DFT results

| crystal | symmetry | measured | method | cell volume per atom [A^3/atom] |
|---|---|---|---|---|
| calcium metaborate | #41 | CaB2O4 (Pccn): volume 10.35 Å³/atom (diffraction) | GGA-PBE | 11.4 |